NaAlP2Se4S2 (#1) by r²SCAN+D3(BJ)-ATM -> volume per atom 23.3 A^3/atom
CdZn3SnO6 (#160) by vdW-DF2 -> volume per atom 13.9 A^3/atom
TiCu2 (#191) by PBEsol -> volume per atom 12.8 A^3/atom
BaCa2PSb (#99) by PET-MAD-S 1.6 (machine-learned potential) -> volume per atom 37.9 A^3/atom
C2ClNO (#2), pressurized to 6 GPa by PBEsol+D3(BJ) -> volume per atom 12.4 A^3/atom
Hg2Al (#186) by MACE-MPA-0 (machine-learned potential) -> volume per atom 23.9 A^3/atom
Sc4As3Te (Cmmm) by MACE-MPA-0 (machine-learned potential) -> volume per atom 21.8 A^3/atom
Mo3IrRhAl3 (#156) by PET-OMAD-S (machine-learned potential) -> volume per atom 15.4 A^3/atom
Fe2AlSi (P4/mmm) by PBEsol -> volume per atom 10.8 A^3/atom
CuAg3 (#221) by PBEsol -> volume per atom 15.4 A^3/atom
Zn4STe3 (#8) by r²SCAN+SOC -> volume per atom 26.1 A^3/atom
TiSeTe (#156) by rVV10 -> volume per atom 25.4 A^3/atom
BaSr2Ca2O5 (C2/m) by r2SCAN -> volume per atom 16.6 A^3/atom
V5Pd (#65), pressurized to 3 GPa by r²SCAN+SOC -> volume per atom 13.2 A^3/atom
hcp aluminium, +1.6% strain applied along the [0001] axis by LDA -> volume per atom 16.0 A^3/atom; vs observed: unstrained Al (Fm-3m): volume 16.41 Å³/atom (diffraction)
Ta3Cu2 (#139), pressurized to 4 GPa by EAM (force field) -> volume per atom 15.3 A^3/atom
LaRu2Sb2 (#139) by r2SCAN -> volume per atom 22.0 A^3/atom
Ga5AlN4Sb2 (P3m1) by HSE06 -> volume per atom 16.2 A^3/atom
K2ScSbTe4 (#10) by optB86b-vdW -> volume per atom 33.7 A^3/atom
Mg4TiSiO8 (#216) by PBEsol -> volume per atom 10.0 A^3/atom
Hg3CdSe2Te2 (#25) by PET-OMat-S (machine-learned potential) -> volume per atom 33.7 A^3/atom
La4S2TeSeH4 (#12) by optPBE-vdW -> volume per atom 20.0 A^3/atom
In2GaAl2N5 (I-4m2) by TM -> volume per atom 12.5 A^3/atom
indium(II) sulfide (#58), ε_biax = +0.5% in the (001) plane by PBEsol+D3 (remark: doubtful: it relaxed to a cell whose proportions differ from the given one's by over 8%) -> volume per atom 22.3 A^3/atom; vs observed: unstrained InS (Pnnm): volume 23.29 Å³/atom (diffraction)
Sr2Cu2MgO2Se2 (#139) by MACE-MPA-0 (machine-learned potential) -> volume per atom 17.1 A^3/atom
Cs2LiBiCl6 (Fm-3m) by WC -> volume per atom 29.0 A^3/atom
YTaN2 (#194) by optB88-vdW -> volume per atom 12.2 A^3/atom
InGa3BBi5 (#160) by HSE06 -> volume per atom 30.9 A^3/atom
lead niobate (#12) by r2SCAN -> volume per atom 14.9 A^3/atom; vs observed: PbNb2O6 (R3m): volume 13.62 Å³/atom (diffraction)
half-Heusler lithium zinc antimonide by LDA -> volume per atom 20.0 A^3/atom
HfTiV2Ge2 (#107) by r²SCAN+rVV10 -> volume per atom 15.6 A^3/atom
Cd2SeTe (#129) by PBEsol -> volume per atom 24.6 A^3/atom